KV3O8 (P21/m): theory against experiment

Direct gap. Calculations give 2.47 eV with r2SCAN+rVV10, 3.80 eV with GW (G₀W₀@r2SCAN), 3.62 eV with HSE06 and 2.47 eV with r2SCAN. Experiment gives 2.23 eV (smallest direct gap, powder, diffuse reflectance).

Band gap. Calculations give 3.46 eV with HSE06, 5.02 eV with DD-RSH-CAM, 3.60 eV with GW (G₀W₀@r2SCAN), 4.34 eV with DD-r2SCANH, 2.31 eV with r2SCAN+rVV10 and 2.31 eV with r2SCAN. Measurements give 1.91 eV (powder, diffuse reflectance).